optB88-vdW run on silicon monophosphide (space group P-3m1), +2% biaxial strain in the (0001) plane finished: volume = 21.5 Å³ per atom; vs measured: unstrained SiP (Cmc21): volume = 20.64 Å³/atom (293 K, diffraction)
HSE06 run on lithium beryllium nitride LiBeN (space group P21/c) finished: calculated smallest direct gap = 4.192 eV
PBEsol run on intermetallic NiCuAg3 (space group Cm) finished: volume = 14.3 Å³ per atom
PET-OMat-S (machine-learned potential) run on In4N2PBi (space group P3m1) (remark: doubtful: the cell is unstable against strain in DFT) finished: elastic constant C44 = 9.67 GPa, Poisson's ratio (Hill average) = 0.370, longitudinal speed of sound in a polycrystal = 3.372 km/s, transverse speed of sound in a polycrystal = 1.530 km/s, elastic Debye temperature = 180.7 K
LDA run on intermetallic Zr2RuCo3 (space group R-3m) finished: density of states within about 0.2 eV of the Fermi level = 1.168 states/eV per atom
PBEsol+D3(BJ) run on indium aluminum nitride InAl3N4 (space group P3m1), +3% uniaxial strain along [0001] finished: calculated smallest direct gap = 1.079 eV
r2SCAN+rVV10 run on copper(II) metavanadate (space group P-1), +1% uniaxial strain along [001] finished: largest spin moment on one atom = 0.678 μB; vs measured: unstrained CuV2O6 (triclinic, P-1): ordered moment = 0.7 μB (for Cu, 0 K, powder neutron diffraction with NMR extrapolation)
CHGNet 0.3.0 (machine-learned potential) run on intermetallic TiAu5 (space group Cmmm), at 15 GPa finished: volume = 16.2 Å³ per atom
CAM-B3LYP run on Al4BP5 (space group I-4m2) finished: calculated band gap = 4.63 eV
HSE06 run on yttrium indium gallium phosphide Y6In2GaP3 (space group C2/m), -0.5% biaxial strain in the (010) plane finished: volume = 25.5 Å³ per atom
PBEsol run on Ca2AsI (space group R-3m) finished: volume = 29.8 Å³ per atom; vs measured: volume = 31.10 Å³/atom (diffraction)
PBEsol run on stannite copper cadmium germanium selenide, -3.6% biaxial strain in the (001) plane, other dimensions held finished: lowest optical phonon at the zone centre (negative if imaginary) = 27.35 cm⁻¹
PBEsol run on ZrRuFeGe (space group F-43m) (remark: without LO-TO splitting) finished: highest zone-center phonon = 239 cm⁻¹
PBEsol+DMFT run on tungsten molybdenum oxide WMo2O8 (space group P-3m1), +3% biaxial strain in the (0001) plane, other dimensions held finished: largest lasting moment of a d shell in the paramagnet = 0.115 μB, largest instantaneous moment of a d shell = 1.592 μB, mass enhancement of the quasiparticles = 1.073
WC run on titanium orthosilicate (space group Cmmm), +1.5% shear strain between [010] and [001] finished: calculated band gap = 1.02 eV
r2SCAN run on NbWGe2Si2 (space group C2/m) finished: density = 8.937 g/cm³, mean distance to the nearest neighbour = 2.684 Å, lattice constant a = 8.805 Å, lattice constant b = 3.300 Å, lattice constant c = 6.598 Å, β of the conventional cell = 112.0 °
PBEsol run on CaLa2TiO6 (space group C2/m) (remark: without LO-TO splitting) finished: highest zone-center phonon = 686 cm⁻¹
MS-PBEl run on intermetallic MgTiRu2 (space group P4/mmm), on the lattice of MgVRu2 finished: density of states within about 0.2 eV of the Fermi level = 0.898 states/eV per atom, mean Fermi velocity = 4.066 10⁵ m/s
PBEsol+D3 run on In2GaBP4 (space group Pmm2) finished: calculated band gap = 0.52 eV
HSEsol run on iron nickel germanide FeNi4Ge3 (space group P4/mmm) finished: magnetic moment = 0.57 μB per atom
HSE06 run on orthorhombic germanium(II) sulfide (space group Pnma), +0.8% uniaxial strain along [001] finished: calculated band gap = 1.71 eV; vs measured: unstrained GeS (Pnma): band gap = 1.6 eV
r2SCAN+rVV10 run on intermetallic CoNiGaHg (space group Pmmm) finished: density of states within about 0.4 eV of the Fermi level = 0.697 states/eV per atom
r2SCAN run on intermetallic IrAgCu2 (space group P4/mmm) finished: density of states within about 0.2 eV of the Fermi level = 0.880 states/eV per atom, mean Fermi velocity = 3.588 10⁵ m/s
PBEsol run on Pt5In (space group P-62m), +1.6% biaxial strain in the (0001) plane finished: volume = 15.9 Å³ per atom